Computed values

[DFT-PBEsol] half-Heusler GdPdBi: bulk modulus B0 = 86 GPa
[BEEF-vdW] MgNi3C [Pm-3m]: cell volume per atom = 11.3 A^3/atom
[B3LYP] FeSb2O4 [P42/mbc] (remark: the highest polar mode's): zone-center TO phonon frequency = 685 cm^-1
[r2SCAN+D4] Ni3TeO6 [No. 146]: vL = 6.90 km s⁻¹, S-wave velocity VS = 3.67 km s⁻¹, ΘD = 562 K
[PBE0] Zr5Pb3 [No. 193]: formation energy per atom = -0.41 eV per atom [measured: formation enthalpy = -404.8 kJ/mol (high-temperature direct synthesis calorimetry)]
[SCAN] Tl3PS4 [Pnma]: calculated Eg (direct) = 2.41 eV [measured: band gap = 2.2 eV (from P K emission and absorption edges, error 0.3 eV, X-ray emission and absorption)]
[DFT-PBEsol] Bi2ZnB2O7 [No. 32]: cell volume per atom = 12.1 A^3/atom [measured: volume = 12.13 Å³/atom (293 K, diffraction)]
[revPBE] Cs2HgSn3S8 [No. 19] (remark: it relaxed far from the starting structure): lattice constant a = 8.053 angstrom, b lattice parameter = 14.598 angstrom, cell parameter along the c axis = 18.660 angstrom [measured: a = 7.667, b = 12.341, c = 17.901 Å (293 K, diffraction, on the paper's own axes)]
[DFT (LDA)] Dy4GaSbS9 [No. 41]: cell volume per atom = 20.4 A^3/atom [measured: volume = 21.73 Å³/atom (293 K, diffraction)]
[DFT (r2SCAN)] lorándite TlAsS2: formation energy per atom = -0.34 eV per atom
[MS2] AgTe [Pnma]: cell volume per atom = 24.8 A^3/atom [measured: volume = 25.74 Å³/atom (diffraction)]
[r2SCANh] calcite-type VBO3: lattice constant a = 4.612 angstrom, cell parameter along the c axis = 14.503 angstrom [measured: a = 4.573, c = 14.32 Å (diffraction)]
[r2SCAN+D4] NaCl-type BaO: lattice constant a = 5.531 angstrom [measured: a = 5.523 Å (face-centred cubic)]
[hybrid DFT (HSE06)] CeVO4 [No. 141]: cell volume per atom = 14.8 A^3/atom [measured: volume = 14.83 Å³/atom (diffraction)]
[B3LYP] Tl2Cu2SnS4 [Ibam], on the r2SCAN structure: calculated energy band gap = 1.44 eV [measured: band gap = 1.4 eV (powder)]
[hybrid DFT (HSE06)] LaIr3 [No. 166]: formation energy per atom = -0.58 eV per atom